First-principles data

* MnInAl2 (I4/mmm): WC net magnetic moment μ 0.48 Bohr magnetons per atom
* NdHI2 (P63/mmc), sheared by +2.25% between the [11-20] and [0001] axes: MACE-MPA-0+D3(BJ) (machine-learned potential) strain energy per atom 0.327 meV/atom, τ 0.166 GPa
* LaY2LuO6 (P3m1), (0001) in-plane biaxial strain of -1.5%: DFT (r2SCAN) low-frequency dielectric constant 20.0
* GaAs (P42/mnm), +3.6% biaxial (001) strain at constant perpendicular cell length: Tersoff (force field) (remark: without LO-TO splitting) ω_max(Γ) 366 cm-1; vs experimental value: unstrained GaAs (F-43m): highest zone-centre phonon = 269 cm⁻¹ (far-infrared ellipsometry)
* Ir2CoNi (I-4m2): r2SCAN+rVV10 (remark: doubtful: a missing or small moment may come from starting with too little spin, or none) volume 12.2 Å³/atom
* GePTe3 (R-3), +3% biaxial (0001) strain at constant perpendicular cell length: DFT (LDA) (remark: without LO-TO splitting) ω_max(Γ) 289 cm-1
* Ga5N2P2As (R3m): AM05 (remark: doubtful: it includes the strain energy of another functional's geometry) formation energy per atom -0.17 eV per atom
* Ba3CaH4N4 (I4mm): DFT (r2SCAN) electron effective mass 0.34 m₀
* chalcopyrite MgGeAs2: Hartree-Fock theoretical band gap 7.05 eV
* BaSiO3 (Pm-3m), on the lattice of SrSiO3: B3PW91 lowest ω_opt(Γ) (< 0 if imaginary) 303.2 cm-1
* CsBH4 (F-43m): SCAN0 volume 16.0 Å³/atom
* AgSb3 (R-3m): r2SCAN+D3(BJ)-ATM density of states within about 0.2 eV of the Fermi energy 0.489 states/eV per atom, average vF 10.16 10⁵ m/s